Sr3Rh4Pb13 (Pm-3n): calculated and measured properties

Volume
- calculated, DFT-r2SCAN: 26.47 Å³/atom
- lab: 25.40 Å³/atom (diffraction)